Task: estimate the EAM (force field) result for Ti2TaMo3 (space group P3m1, No. 156).
Answer: average volume per atom 16.7 Å3/atom

Q: What does r2SCAN give for Au3Zn2Al (space group Cmmm) (at 5 GPa)?
A: The average volume per atom is 15.2 Å3/atom.

Task: estimate the PET-OMAD-S+D3(BJ) (machine-learned potential) result for Ga2AlNP2 (space group Imm2, No. 44) (-1% (001) biaxial strain).
Answer: average volume per atom 16.1 Å3/atom

Task: estimate the HSE06 result for titanium monosulfide (space group P63/mmc, No. 194).
Answer: average volume per atom 14.4 Å3/atom
In experiments on it, the volume is 15.18 Å³/atom (diffraction).

Q: What does r2SCAN give for ZnIn4Sb4S (space group R3m)?
A: The average volume per atom is 32.4 Å3/atom.

Task: estimate the HISS result for lithium chloride (space group P63/mmc, No. 194).
Answer: average volume per atom 19.5 Å3/atom
When LiCl (Fm-3m) is measured, the volume is 17.00 Å³/atom (diffraction).

Task: estimate the r2SCAN result for Ta4Mo (space group I4/m, No. 87).
Answer: average volume per atom 17.5 Å3/atom

Q: What does HSE06 give for antiperovskite Mn3HgN (space group Pm-3m, No. 221) (remark: not the ground state)?
A: The average volume per atom is 14.7 Å3/atom.

Q: What does r2SCAN give for Sc3TiBi2P2 (space group P3m1, No. 156)?
A: The average volume per atom is 21.5 Å3/atom.

Task: estimate the PBEsol result for VCu3 (space group Pm-3m, No. 221).
Answer: average volume per atom 12.3 Å3/atom

Q: What does PBEsol give for AgCd2InO4 (space group I-42m, No. 121)?
A: The average volume per atom is 16.1 Å3/atom.

Task: estimate the PET-OMat-S (machine-learned potential) result for YCrF6 (space group R-3) (-3% biaxial strain in the (0001) plane).
Answer: average volume per atom 16.6 Å3/atom